Simulation summary

Formula; Symmetry; Case; Theory; Volume [A^3/atom]; lab value
beta-Nb2N; -; -; SevenNet-0 (machine-learned potential); 13.8; -
AlGa2SbAs2; No. 156; -; MACE-MPA-0 (machine-learned potential); 25.8; -
ZrSi5N8; F-43m; -; WC; 9.2; -
NbZrPb2O6; No. 99; -; MACE-MPA-0 (machine-learned potential); 14.7; -
CdK4P2; No. 166; +0.8% strain applied along the [11-20] axis; SevenNet-l3i5 (machine-learned potential); 36.7; -
IrSn2; Fm-3m; at 3 GPa; PET-OMat-S (machine-learned potential); 21.6; IrSn2 (Fm-3m) at ambient pressure: volume 21.22 Å³/atom (diffraction)
Ta2TiSi6; No. 21; -; DFT-r2SCAN; 14.3; -
SrGeCrNbO6; No. 216; -; DFT-PBE; 12.2; -
ferroelectric orthorhombic ZrO2; -; +1.2% strain applied along the [001] axis; rigid-ion Morse (force field); 11.5; unstrained ZrO2 (Pca21): volume 11.28 Å³/atom (diffraction)
HfNbO4; P-4m2; -1.5% uniaxial strain along [100]; DFT-PBEsol; 10.5; -
Zn2SbBr; No. 166; -; MACE-MPA-0 (machine-learned potential); 23.5; -
ordered AlSb0.75P0.25; No. 215; P-43m ordered phase; DFT-PBEsol; 26.8; -
SnCdAu10; No. 5; (001) biaxial strain, ε = +1.5%; SevenNet-l3i5 (machine-learned potential); 18.9; -
α-GaAsO4; -; -; PET-MAD-S 1.6 (machine-learned potential); 13.8; volume 13.61 Å³/atom (173 K, diffraction)
Sb2SeTe2; R3m; -; PBE+D3(BJ); 29.6; Sb2SeTe2 (R-3m): volume 30.32 Å³/atom (302 K, diffraction)
fluorite-type SiO2; No. 225; -; DFT (LDA); 7.8; SiO2 (P3121): volume 12.58 Å³/atom (diffraction)
anatase HfO2; -; -; CHGNet 0.3.0 (machine-learned potential); 14.2; HfO2 (P21/c): volume 11.53 Å³/atom (diffraction)
MnCdS2; No. 8; -; DFT-PBE; 23.6; -
ordered Zr0.25Ti0.75O2; No. 115; (110) biaxial strain, ε = -3.6%; PET-OMAD-S (machine-learned potential); 11.6; -
HfTi4N5; R-3m; +1.5% uniaxial strain along [11-20]; SevenNet-l3i5 (machine-learned potential); 10.1; -
Ga2BP3; No. 156; -; DFT-r2SCAN; 17.3; -
CuPt-ordered Ga0.5Al0.5As; -; +2.4% strain applied along the [0001] axis; PET-OMAD-S (machine-learned potential); 23.2; -
PdMoWSi3; No. 38; -; DFT-PBEsol; 13.9; -
CuAu-I ordered In0.5Ga0.5As; -; -; PET-OMAD-S+D3(BJ) (machine-learned potential); 24.6; -
ordered Ge1.5Si1.5N4; No. 174; -; PET-MAD-S 1.6+D3(BJ) (machine-learned potential); 11.2; -
Al2Ta3Sc3N2; No. 38; +1% strain applied along the [100] axis; DFT-PBEsol; 15.4; -
NiCoFe2B4; No. 6; -; DFT-PBEsol; 7.7; -
Ag5NCl2; No. 166; -; PET-OMat-S (machine-learned potential); 20.1; -
AlTi6SiC4; No. 187; (0001) biaxial strain, ε = +2%; DFT-r2SCAN; 12.7; -
ZrLaBr2; No. 160; (0001) biaxial strain, ε = -0.5%; DFT (LDA); 27.7; -
3R-MoSSe; R3m; +1% uniaxial strain along [11-20]; PBE+D3(BJ); 18.4; -
TiS3; No. 11; -; PET-OMat-S+D3(BJ) (machine-learned potential); 17.6; volume 18.12 Å³/atom (293 K, diffraction)